First-principles data

With PET-OMAD-S+D3(BJ) (machine-learned potential), we obtain for W3MoS3Se5 (P3m1) (-1% biaxial strain in the (0001) plane) an atomic volume of 18 Å3/atom.
With GGA-PBEsol, we obtain for MgMn6Se5Te2 (R3m) (on the lattice of MgZn6Se5Te2) a DOS within ~0.4 eV of E$_{F}$ of 0.548 states/eV per atom, a spin polarization ratio near the Fermi energy of -37.17 % and a maximum site-projected spin moment of 4.221 μ_B.
With TASK, we obtain for BaPbSO$_{6}$ (#149) (at the lattice parameters of RaPbSO$_{6}$) a theoretical minimum direct band gap of 2.592 eV.
With r²SCAN, we obtain for FrKI$_{2}$ (#166) ((0001)-plane biaxial strain: +3%, cell clamped out of plane) a lowest ω$_{opt}$(Γ) (< 0 if imaginary) of 41.23 1/cm, an average high-frequency dielectric constant of 2.646, an orientationally averaged refractive index in the long-wavelength limit of 1.627 and a birefringence Δn (n$_{e}$ − n$_{o}$) of 0.009.
With HSE06+D3(BJ), we obtain for Tl2Ga2S3Te (P3m1) (at 1.5 GPa) an atomic volume of 25 Å3/atom.
With HSE, we obtain for RbFeS$_{2}$ (#15) (at the lattice parameters of RbFeSe$_{2}$) a theoretical electronic band gap of 2.6 eV.
Calculations on Y$_{4}$SbP$_{2}$Se (#10) with GGA-PBEsol (remark: without LO-TO splitting) yield a maximum zone-center phonon frequency (no LO-TO splitting) of 298 1/cm.
With HSE, we obtain for BaLuO$_{6}$I (#149) a lowest ω$_{opt}$(Γ) (< 0 if imaginary) of 76.17 1/cm.
Calculations on Hg$_{2}$AsI$_{2}$ (#2) (at the lattice parameters of Hg$_{2}$SbI$_{2}$) with HSE06+D3(BJ) (remark: without LO-TO splitting) yield a maximum zone-center phonon frequency (no LO-TO splitting) of 252 1/cm.
Calculations on CrMoPt$_{8}$ (#83) with GGA-PBEsol yield an aggregate shear-wave velocity V$_{S}$ of 2.462 km/s and a Debye temperature (elastic) of 334.8 K.
With r2SCAN+D3(BJ), we obtain for ZnSi (#11) an atomic volume of 18 Å3/atom.
Calculations on Zr6AuGa (Pm-3) with HSE yield a DOS within ~0.2 eV of E$_{F}$ of 0.798 states/eV per atom.
With MACE-MPA-0 (machine-learned potential), we obtain for YRuO$_{3}$ (#62) ((010)-plane biaxial strain: +2.4%, cell clamped out of plane) a strain energy E$_{s}$ of 18.28 meV/atom and a mean in-plane stress σ$_{∥}$ (positive = tensile) of 9.829 GPa.
With PET-OMat-S (machine-learned potential), we obtain for MgCd2Zn3O6 (R3) a lowest ω$_{opt}$(Γ) (< 0 if imaginary) of 62.15 1/cm.
With rSCAN, we obtain for CaAuSb (P63mc) an atomic volume of 25 Å3/atom. Experimentally, CaAuSb (P63/mmc) has a volume of 23.85 Å³/atom (diffraction).
Calculations on Sc$_{6}$CoPtCu$_{4}$ (#12) with GGA-PBEsol yield a v$_{L}$ (polycrystal) of 5.112 km/s, an aggregate shear-wave velocity V$_{S}$ of 2.648 km/s and a Debye temperature (elastic) of 347.7 K.
With PET-OMAD-S (machine-learned potential), we obtain for CdSiAs2 (P-4m2) a modulus of rigidity (Hill average) of 26.99 GPa, a Hill Young's modulus E$_{H}$ of 71.09 GPa, an elastic tensor component C$_{11}$ of 97.86 GPa, an elastic tensor component C$_{12}$ of 39.72 GPa, an elastic tensor component C$_{13}$ of 52.34 GPa and an elastic tensor component C$_{33}$ of 99.17 GPa.
With MACE-MPA-0 (machine-learned potential), we obtain for Ta8MnMo (P-1) (at 5 GPa) an atomic volume of 17 Å3/atom.
With r²SCAN, we obtain for ZrTaGaC (#164) a volumetric mass density of 9.478 g cm⁻³, an average nearest-neighbour interatomic distance of 2.386 Å, a cell length a of 3.221 Å, a unit cell dimension c of 13.81 Å and a Zr-site bond length averaged over the 3 nearest neighbours of 2.267 Å.
Calculations on KSiO2H (Cmcm) with evGW0@r2SCAN yield a theoretical electronic band gap of 8.4 eV.
With PET-OMAD-S (machine-learned potential), we obtain for WC-type ruthenium monoboride ((11$\bar{2}$0)-plane biaxial strain: +3.6%, cell clamped out of plane) a strain energy E$_{s}$ of 55.65 meV/atom and a mean in-plane stress σ$_{∥}$ (positive = tensile) of 23.27 GPa.
With r²SCAN, we obtain for Ta$_{3}$Co$_{5}$ (#65) an atomic volume of 13 Å3/atom.
With LDA, we obtain for Co3Si (P63/mmc) (+3% biaxial strain in the (10-10) plane) a DOS within ~0.2 eV of E$_{F}$ of 1.237 states/eV per atom, a strain energy E$_{s}$ of 28.18 meV/atom and a mean in-plane stress σ$_{∥}$ (positive = tensile) of 14.76 GPa.
Calculations on Ba$_{4}$PbTeSe$_{4}$ (#87) with optB86b-vdW yield a theoretical electronic band gap of 1.9 eV.